First-principles data

GePd₃Pt₃Si₂ in P6̄ by BEEF-vdW => average DOS within approximately ±0.2 eV of the Fermi level 0.204 states/eV per atom
radium scandium bismuth oxide (Ra₂ScBiO₆) in Fm3̄m by r2SCAN meta-GGA => low-frequency dielectric constant 24.2
BaIn₄Bi₂ intermetallic in C2/m by r2SCAN meta-GGA => E_form -0.30 eV per atom
ordered Ti₂In₀.₅Ga₀.₅ in C2/m by MACE-MPA-0 (machine-learned potential) => lowest zone-centre optic mode frequency (negative when imaginary) 78.39 1/cm
AgCu2PS4 in I-42m by PET-OMat-S+D3(BJ) (machine-learned potential) => volume 17.9 A^3/atom
silver magnesium iodide (Ag₂MgI₄) in P4̄2m by r2SCAN meta-GGA => density 4.682 g/cm^3, average distance from each atom to its closest neighbor 2.781 angstrom, lattice constant a 6.527 angstrom, unit-cell edge length c 6.225 angstrom, ⟨d⟩ from the Mg site to its 4 NNs 2.754 angstrom
hexagonal close-packed Mg, -1.2% strain applied along the [112̄0] axis by r2SCAN meta-GGA => volume 22.4 A^3/atom; vs experiment: unstrained Mg (P63/mmc): volume 23.24 Å³/atom (diffraction)
In4SbP3 in Pm-3m by SCAN+rVV10 => average DOS within approximately ±0.2 eV of the Fermi level 0.548 states/eV per atom
Al₃AsSb₂ in I4̄m2, -3% strain applied along the [001] axis by TASK => calculated smallest valence-to-conduction band gap at the same k-point 1.913 eV
BaCuZnGa₂ intermetallic in I4̄m2 by HSE06 hybrid DFT => calculated band-gap energy 0.00 eV
FeB2 in Pmmn, on the lattice of RuB2 by r2SCAN meta-GGA => lowest zone-centre optic mode frequency (negative when imaginary) 170.8 1/cm
copper manganese indium sulfide (CuMn₂InS₄) in I4̄2m, in the CuMn₂InSe₄ lattice by r2SCAN meta-GGA => lowest zone-centre optic mode frequency (negative when imaginary) 51.42 1/cm
ordered Sr₁.₅Ca₁.₅Ga₂As₄ in C2 by r2SCAN meta-GGA => E_form -1.04 eV per atom
chromium aluminum sulfide (CrAlS₃) in Cmc2₁ by rVV10 => volume 19.7 A^3/atom
indium aluminum arsenide (In₅AlAs₆) in P4̄m2 by DFT (PBEsol) => calculated band-gap energy 0.00 eV
potassium calcium antimonide (KCaSb) in P4/nmm by PET-MAD-S 1.6 (machine-learned potential) => lowest zone-centre optic mode frequency (negative when imaginary) 58.20 1/cm